DFT results

[PBE] WReS4 (P-6m2, No. 187), pressure: 4 GPa: density of states within about 0.2 eV of the Fermi level = 0.527 states/eV per atom, largest spin moment on one atom = 0.000 μB
[PBEsol] Li2SrTaNbS7 (Cmmm, No. 65): density = 4.229 g/cm³, mean distance to the nearest neighbour = 2.467 Å, lattice constant a = 6.857 Å, lattice constant b = 20.05 Å, lattice constant c = 6.852 Å, mean distance from the S site to its first shell of neighbours = 2.424 Å
[LDA+U] MgTiO3 (P4mm) (remark: doubtful): hole mass (harmonic mean over directions) = 1.384 m_e
[PBEsol+D3(BJ)] Na2HCl (R-3m, No. 166): calculated band gap = 4.04 eV
[MACE-MPA-0 (machine-learned potential)] GaAs, uniaxially strained by -1% along [111]: volume = 23.5 Å³/atom; vs experimental value: unstrained GaAs (F-43m): volume 22.59 Å³/atom (diffraction)
[LDA] MnCoAgSn (F-43m, No. 216), uniaxial ε_[111] = +1.6%, ε_⊥ = 0: mean distance to the nearest neighbour = 2.659 Å, shortest distance from Mn to its first shell of neighbours = 2.646 Å, longest distance from Mn to its first shell of neighbours = 2.762 Å
[optB88-vdW] Pt2AgZn (Pmmm, No. 47), under biaxial strain of -2% in the (100) plane: density of states within about 0.2 eV of the Fermi level = 0.329 states/eV per atom, mean Fermi velocity = 7.925 10⁵ m/s, energy relative to the unstrained cell = 8.775 meV/atom, mean in-plane stress, positive in tension = -4.200 GPa
[PBEsol] InGaAl2S6 (P-3m1, No. 164): hole mass (harmonic mean over directions) = 0.307 m_e
[PBEsol] GaAlAsSb (R3m, No. 160), uniaxially strained by +2% along [0001]: lowest optical phonon at the zone centre (negative if imaginary) = 55.57 cm⁻¹
[PBE] LiBS2 (R3m, No. 160): density = 2.207 g/cm³, mean distance to the nearest neighbour = 1.976 Å, lattice constant a = 3.376 Å, lattice constant c = 18.73 Å, mean distance from the S site to its first shell of neighbours = 2.033 Å
[PBEsol] NbP (Fm-3m, No. 225): bulk modulus = 186 GPa; vs experimental value: NbP (I41md): bulk modulus 207 GPa (synchrotron XRD in a diamond anvil cell)
[vdW-DF-cx] ordered MgBr1.5I0.5 (P3m1, No. 156), pressure: 2 GPa: calculated smallest direct gap = 3.253 eV